## FrCrV2O7 (P2/c)
r2SCAN+U shifted to the HSE06 gap results
long-wavelength refractive index: 2.13
high-frequency relative permittivity: 4.55
589 nm refractive index: 2.21
long-wavelength birefringence: 0.169
double refraction for 589 nm light: 0.199
Abbe number (νd): 18

## Ba2Mn(BO3)2 (R-3m)
r2SCAN+U shifted to the HSE06 gap results
long-wavelength refractive index: 1.82
high-frequency relative permittivity: 3.32
589 nm refractive index: 1.84
long-wavelength birefringence: 0.087
double refraction for 589 nm light: 0.092
Abbe number (νd): 51

## K4CaU3S12 (Im-3m)
r2SCAN shifted to the HSE06 gap + spin-orbit coupling results
long-wavelength refractive index: 3.05
high-frequency relative permittivity: 9.28
589 nm refractive index: 2.53
lowest photon energy with direct absorption coefficient α_dir ≥ 1 μm⁻¹: 0.99 eV
calculated offset of the absorption onset above the band gap: 0.04 eV
lowest photon energy with direct absorption coefficient α_dir ≥ 10 μm⁻¹: 1.09 eV

## perovskite SmScO3
r2SCAN shifted to the HSE06 gap results
long-wavelength refractive index: 2.02
high-frequency relative permittivity: 4.08
589 nm refractive index: 2.05
long-wavelength birefringence: 0.050
double refraction for 589 nm light: 0.053
Abbe number (νd): 44
experiment: SmScO3 (Pnma): refractive index 2.07 (film, ellipsometry at 400 nm)

## LiYI4 (P2/m)
r2SCAN+rVV10 shifted to the HSE06 gap results
long-wavelength refractive index: 2.06
high-frequency relative permittivity: 4.26
589 nm refractive index: 2.15
long-wavelength birefringence: 0.069
double refraction for 589 nm light: 0.088
Abbe number (νd): 17

## BiPdO3 (P21/m)
r2SCAN shifted to the HSE06 gap results
long-wavelength refractive index: 3.16
high-frequency relative permittivity: 9.98
589 nm refractive index: 4.04
long-wavelength birefringence: 0.128
double refraction for 589 nm light: 0.255
lowest photon energy with direct absorption coefficient α_dir ≥ 1 μm⁻¹: 1.59 eV

## Cs2PbThS4 (P2/m)
r2SCAN+rVV10 shifted to the HSE06 gap results
long-wavelength refractive index: 2.33
high-frequency relative permittivity: 5.42
589 nm refractive index: 2.47
long-wavelength birefringence: 0.162
double refraction for 589 nm light: 0.215
lowest photon energy with direct absorption coefficient α_dir ≥ 1 μm⁻¹: 3.33 eV

## MnTiTaO6 (P42nm)
r2SCAN+U shifted to the HSE06 gap results
long-wavelength refractive index: 2.30
high-frequency relative permittivity: 5.29
589 nm refractive index: 2.40
long-wavelength birefringence: 0.221
double refraction for 589 nm light: 0.237
lowest photon energy with direct absorption coefficient α_dir ≥ 1 μm⁻¹: 2.74 eV

## NiP2O6 (C2/c)
r2SCAN+U shifted to the HSE06 gap results
long-wavelength refractive index: 1.65
high-frequency relative permittivity: 2.71
589 nm refractive index: 1.66
long-wavelength birefringence: 0.024
double refraction for 589 nm light: 0.025
Abbe number (νd): 73

## SrLa7Cu3ZnO16 (P1)
r2SCAN shifted to the HSE06 gap results
long-wavelength refractive index: 3.31
high-frequency relative permittivity: 11.0
589 nm refractive index: 1.86
long-wavelength birefringence: 1.668
double refraction for 589 nm light: 0.938
lowest photon energy with direct absorption coefficient α_dir ≥ 1 μm⁻¹: 0.70 eV

## C10H16Li4N2O10 (P-1)
r2SCAN+rVV10 shifted to the HSE06 gap results
long-wavelength refractive index: 1.59
high-frequency relative permittivity: 2.53
589 nm refractive index: 1.60
long-wavelength birefringence: 0.114
double refraction for 589 nm light: 0.119
Abbe number (νd): 62

## RbUSe2F (P21/m)
r2SCAN+rVV10 shifted to the HSE06 gap results
long-wavelength refractive index: 2.10
high-frequency relative permittivity: 4.42
589 nm refractive index: 2.23
long-wavelength birefringence: 0.396
double refraction for 589 nm light: 0.559
lowest photon energy with direct absorption coefficient α_dir ≥ 1 μm⁻¹: 2.56 eV

## Zn2MnPN4 (I-42m)
r2SCAN shifted to the HSE06 gap results
long-wavelength refractive index: 2.86
high-frequency relative permittivity: 8.15
589 nm refractive index: 2.07
long-wavelength birefringence: 0.578
double refraction for 589 nm light: 1.130
lowest photon energy with direct absorption coefficient α_dir ≥ 1 μm⁻¹: 1.29 eV

## AgFeF5 (C2/c)
r2SCAN+U shifted to the HSE06 gap results
long-wavelength refractive index: 1.75
high-frequency relative permittivity: 3.05
589 nm refractive index: 1.86
long-wavelength birefringence: 0.290
double refraction for 589 nm light: 0.395
Abbe number (νd): 6.2

## SbOF (Pnma)
r2SCAN+rVV10 shifted to the HSE06 gap results
long-wavelength refractive index: 2.07
high-frequency relative permittivity: 4.30
589 nm refractive index: 2.13
long-wavelength birefringence: 0.141
double refraction for 589 nm light: 0.146
Abbe number (νd): 25

## FePaTcO6 (P-31c)
r2SCAN+U shifted to the HSE06 gap results
long-wavelength refractive index: 2.52
high-frequency relative permittivity: 6.37
589 nm refractive index: 2.82
long-wavelength birefringence: 0.217
double refraction for 589 nm light: 0.199
lowest photon energy with direct absorption coefficient α_dir ≥ 1 μm⁻¹: 2.42 eV

## KTlSe3 (Cmc21)
r2SCAN+rVV10 shifted to the HSE06 gap results
long-wavelength refractive index: 3.01
high-frequency relative permittivity: 9.05
589 nm refractive index: 3.45
long-wavelength birefringence: 0.703
double refraction for 589 nm light: 1.070
lowest photon energy with direct absorption coefficient α_dir ≥ 1 μm⁻¹: 1.06 eV

## NbOI3 (C2)
r2SCAN+rVV10 shifted to the HSE06 gap results
long-wavelength refractive index: 2.68
high-frequency relative permittivity: 7.17
589 nm refractive index: 3.66
long-wavelength birefringence: 0.435
double refraction for 589 nm light: 1.446
lowest photon energy with direct absorption coefficient α_dir ≥ 1 μm⁻¹: 1.89 eV

## CaIn2Te4 (I4/m)
r2SCAN+rVV10 shifted to the HSE06 gap results
long-wavelength refractive index: 2.79
high-frequency relative permittivity: 7.76
589 nm refractive index: 3.22
long-wavelength birefringence: 0.270
double refraction for 589 nm light: 0.385
lowest photon energy with direct absorption coefficient α_dir ≥ 1 μm⁻¹: 2.58 eV

## CsAgCu2Br4 (I222)
r2SCAN+rVV10 shifted to the HSE06 gap results
long-wavelength refractive index: 1.86
high-frequency relative permittivity: 3.46
589 nm refractive index: 1.91
long-wavelength birefringence: 0.042
double refraction for 589 nm light: 0.043
Abbe number (νd): 24

## Li4TiOsO6 (C2)
r2SCAN shifted to the HSE06 gap results
long-wavelength refractive index: 2.25
high-frequency relative permittivity: 5.08
589 nm refractive index: 2.42
long-wavelength birefringence: 0.342
double refraction for 589 nm light: 0.506
lowest photon energy with direct absorption coefficient α_dir ≥ 1 μm⁻¹: 2.31 eV

## Ca3(BO3)As (P63/mmc)
r2SCAN shifted to the HSE06 gap results
long-wavelength refractive index: 2.21
high-frequency relative permittivity: 4.91
589 nm refractive index: 2.39
long-wavelength birefringence: 0.109
double refraction for 589 nm light: 0.178
Abbe number (νd): 8.2

## AlCrTaO6 (P42nm)
r2SCAN+U shifted to the HSE06 gap results
long-wavelength refractive index: 2.42
high-frequency relative permittivity: 5.86
589 nm refractive index: 2.81
long-wavelength birefringence: 0.003
double refraction for 589 nm light: 0.249
lowest photon energy with direct absorption coefficient α_dir ≥ 1 μm⁻¹: 1.72 eV

## Cd2SiAs4 (Pnma)
r2SCAN shifted to the HSE06 gap results
long-wavelength refractive index: 3.49
high-frequency relative permittivity: 12.2
589 nm refractive index: 4.05
long-wavelength birefringence: 0.192
double refraction for 589 nm light: 0.639
lowest photon energy with direct absorption coefficient α_dir ≥ 1 μm⁻¹: 1.17 eV

## Mg4Sb2O (I4/mmm)
r2SCAN shifted to the HSE06 gap results
long-wavelength refractive index: 3.19
high-frequency relative permittivity: 10.2
589 nm refractive index: 3.93
long-wavelength birefringence: 0.076
double refraction for 589 nm light: 0.367
lowest photon energy with direct absorption coefficient α_dir ≥ 1 μm⁻¹: 2.03 eV

## Bi2SF4 (P42/mnm)
r2SCAN shifted to the HSE06 gap + spin-orbit coupling results
long-wavelength refractive index: 2.88
high-frequency relative permittivity: 8.27
589 nm refractive index: 3.57
long-wavelength birefringence: 0.346
double refraction for 589 nm light: 0.821
lowest photon energy with direct absorption coefficient α_dir ≥ 1 μm⁻¹: 1.63 eV

## Rb3I2Br (P-3m1)
r2SCAN shifted to the HSE06 gap + spin-orbit coupling results
long-wavelength refractive index: 1.67
high-frequency relative permittivity: 2.80
589 nm refractive index: 1.71
long-wavelength birefringence: 0.003
double refraction for 589 nm light: 0.003
Abbe number (νd): 29

## U(P2S6)2 (I41/a)
r2SCAN+rVV10 shifted to the HSE06 gap results
long-wavelength refractive index: 2.25
high-frequency relative permittivity: 5.04
589 nm refractive index: 2.34
long-wavelength birefringence: 0.206
double refraction for 589 nm light: 0.247
lowest photon energy with direct absorption coefficient α_dir ≥ 1 μm⁻¹: 2.64 eV

## Ca3SbP (Cmcm)
r2SCAN+rVV10 shifted to the HSE06 gap results
long-wavelength refractive index: 2.84
high-frequency relative permittivity: 8.07
589 nm refractive index: 3.34
long-wavelength birefringence: 0.126
double refraction for 589 nm light: 0.392
lowest photon energy with direct absorption coefficient α_dir ≥ 1 μm⁻¹: 1.39 eV

## RbK2Au3As2 (R-3m)
r2SCAN+rVV10 shifted to the HSE06 gap results
long-wavelength refractive index: 2.99
high-frequency relative permittivity: 8.93
589 nm refractive index: 3.95
long-wavelength birefringence: 0.281
double refraction for 589 nm light: 0.907
lowest photon energy with direct absorption coefficient α_dir ≥ 1 μm⁻¹: 1.46 eV

## Ba4Cr2WMoO12 (R-3m)
r2SCAN+U shifted to the HSE06 gap results
long-wavelength refractive index: 2.41
high-frequency relative permittivity: 5.81
589 nm refractive index: 2.69
long-wavelength birefringence: 0.003
double refraction for 589 nm light: 0.405
lowest photon energy with direct absorption coefficient α_dir ≥ 1 μm⁻¹: 1.39 eV

## Mg3HfTi2N6 (C2/m)
r2SCAN shifted to the HSE06 gap results
long-wavelength refractive index: 2.87
high-frequency relative permittivity: 8.22
589 nm refractive index: 3.19
long-wavelength birefringence: 0.338
double refraction for 589 nm light: 0.472
lowest photon energy with direct absorption coefficient α_dir ≥ 1 μm⁻¹: 2.75 eV